## PtAu8 (I4/mmm, tetragonal)
DFT (LDA) results
density of states N(E) averaged over approximately EF ± 0.2 eV: 0.310 states/eV per atom

## Fe6Pt5Ni (Immm, orthorhombic), +2% biaxial strain in the (100) plane, other dimensions held
DFT-PBEsol results
mean NN distance: 2.640 angstrom
smallest first-neighbour distance of platinum: 2.608 angstrom
distance from Pt to its farthest first-shell neighbor: 2.782 angstrom

## MnCo2Pb (Fm-3m, cubic)
DFT (r2SCAN) results
density of states N(E) averaged over approximately EF ± 0.2 eV: 0.657 states/eV per atom
avg. Fermi velocity vF: 3.919 10⁵ m/s
spin polarization near EF: -26.01 %
largest atomic spin magnetic moment: 3.591 Bohr magnetons

## MnAu3Ga (P21/m, monoclinic)
DFT-PBEsol results
remark: without LO-TO splitting
highest optical phonon frequency at Γ: 194 1/cm

## Ta5Rh (Cmmm), +3% uniaxial strain along [100], other dimensions held
PET-OMAD-S (machine-learned potential) results
E_strain: 11.70 meV per atom
axial stress under uniaxial loading (tensile positive): 7.202 GPa

## Mg5ZnS4Te2 (P3m1, trigonal)
hybrid DFT (HSE06) results
E_form: -1.2 eV per atom

## Zr3NO (R-3), +2.25% shear strain between [1-100] and [0001]
DFT-PBEsol results
density of states N(E) averaged over approximately EF ± 0.2 eV: 0.490 states/eV per atom
E_strain: 2.482 meV per atom
shear stress τ: 2.497 GPa

## CoCu (Pm-3m, cubic)
SevenNet-l3i5 (machine-learned potential) results
elastic stiffness constant C11: 91.13 GPa
elastic stiffness constant C12: 164.7 GPa
elastic stiffness constant C44: 101.4 GPa

## Ru5Ir (Amm2, orthorhombic)
hybrid DFT (HSE06) results
remark: doubtful: it includes the strain energy of another functional's geometry
E_form: 0.0 eV per atom

## CH3GeNO (Pnma, orthorhombic)
r2SCAN+D3(BJ) results
calculated Eg: 5.5 eV

## SiBr4 (silicon tetrabromide) (I-43m, cubic)
rev-vdW-DF2 results
median optical excitation energy: 8.027 eV

## GeH3Cl (chlorogermane) (Cmc21, orthorhombic), at 2 GPa
r2SCAN+D3(BJ) results
calculated Eg: 5.1 eV

## Ru3Ir (P3m1, trigonal), -1.2% biaxial strain in the (0001) plane
PET-OMAD-S (machine-learned potential) results
cell volume per atom: 13 Å3/atom

## SiAs (Pnnm), at 8 GPa
HSEsol results
cell volume per atom: 18 Å3/atom

## CrAl (Fd-3m, cubic)
r2SCAN+rVV10 results
cell volume per atom: 14 Å3/atom

## CsRbIrCl4Br2 (I-4m2, tetragonal), +3.6% biaxial strain in the (001) plane, other dimensions held
DFT (r2SCAN) results
mean NN distance: 2.674 angstrom
smallest first-neighbour distance of bromine: 2.469 angstrom
distance from Br to its farthest first-shell neighbor: 2.469 angstrom

## VSi4C4Sn (Cm, monoclinic)
DFT-PBEsol results
average V-site bond length (4 nearest neighbors): 2.266 angstrom

## Cu2AlGaO4 (R-3m)
hybrid DFT (HSE06) results
theoretical density: 5.705 g cm⁻³
mean NN distance: 1.881 angstrom
unit cell dimension a: 2.917 angstrom
c: 34.10 angstrom
average Cu-site bond length (2 nearest neighbors): 1.858 angstrom

## YMnNiP2 (I-4m2)
DFT (r2SCAN) results
calculated Eg: 0.0 eV

## Bi2Se2Te (Pm, monoclinic)
rVV10 results
calculated Eg: 0.2 eV
lab value: Bi2Se2Te (alloy, R-3m): band gap = 0.25 eV (ARPES at 10-80 K)

## Ba2Bi2O7 (C2/m, monoclinic)
DFT-PBEsol results
optical absorption threshold at 10 per micron: 1.634 eV
reflectance R at λ = 589 nm: 18.76 %
n at 589 nm: 2.146
589 nm extinction coefficient: 0.818
n at 193 nm: 2.203
193 nm extinction coefficient: 0.609

## AgCu2Cl4 (P-42m, tetragonal)
r2SCAN-L results
calculated Eg: 0.0 eV

## RhNi3Ag2 (Amm2, orthorhombic)
PET-OMat-S (machine-learned potential) results
cell volume per atom: 14 Å3/atom

## PbZn5Te6 (P3m1, trigonal)
r2SCAN+D3(BJ) results
remark: doubtful: it includes the strain energy of another functional's geometry
E_form: -0.5 eV per atom

## Mo3Rh (Pm-3n, cubic)
PBEsol+DMFT results
largest paramagnetic-state d-shell local moment at long times: 0.146 Bohr magnetons
largest equal-time local magnetic moment of any d shell: 1.781 Bohr magnetons
quasiparticle mass renormalization: 1.169

## Ba2BiTaO6 (R-3)
CHGNet 0.3.0 (machine-learned potential) results
cell volume per atom: 16 Å3/atom

## Pd6Au5In (P2/m, monoclinic)
DFT (r2SCAN) results
remark: without LO-TO splitting
highest optical phonon frequency at Γ: 184 1/cm

## Rh6AgCu (C2/m, monoclinic)
DFT-PBEsol results
cell volume per atom: 14 Å3/atom

## Ag2ZnSnS3Te (Cm, monoclinic)
DFT-PBEsol results
cell volume per atom: 24 Å3/atom

## CaTiSeO6 (P-31m, trigonal)
DFT-PBEsol results
net magnetic moment μ: 0.1 μB/atom

## C2H2N6O4 (P21/c, monoclinic), at 4 GPa
HSE06+D3(BJ) results
remark: without LO-TO splitting
highest optical phonon frequency at Γ: 3243 1/cm

## Pd3Sn (P63/mmc, hexagonal), on the lattice of Ag3Sn
DFT (r2SCAN) results
density of states N(E) averaged over approximately EF ± 0.2 eV: 0.410 states/eV per atom